15R-zinc(II) sulfide
functional: revTPSS
remark: doubtful: it includes the strain energy of another functional's geometry
formation energy per atom: -0.73 eV atom⁻¹
measured: ZnS (cubic, F-43m): formation enthalpy -205.2 kJ/mol (298 K)

M'-yttrium orthotantalate in P2/c, (001) biaxial strain, ε = -0.8%
functional: DFT (PBE)
unit-cell parameter a: 5.107 Å
unit-cell edge length b: 5.495 Å
cell parameter along the c axis: 5.363 Å
ρ_calc: 7.414 g cm⁻³
average nearest-neighbor distance ⟨d_NN⟩: 1.988 Å
minimum first-shell coordination distance d_min of Ta: 1.882 Å
measured: YTaO4 (M' monoclinic, P2/c): density 7.55 g/cm³ (lightly doped phosphor); YTaO4 (P2/c): a = 5.108 Å (powder XRD, on the paper's own axes)

MoS2TaTe2 in P3m1
functional: PBE+D3(BJ)
unit-cell parameter a: 3.390 Å
cell parameter along the c axis: 12.72 Å
ρ_calc: 7.817 g cm⁻³
average nearest-neighbor distance ⟨d_NN⟩: 2.545 Å
minimum first-shell coordination distance d_min of Mo: 2.429 Å
distance from molybdenum to the furthest atom in its first coordination sphere: 2.720 Å

BiLiSe2 in R-3m
functional: DFT (r2SCAN)
CBM effective mass: 0.21 m_0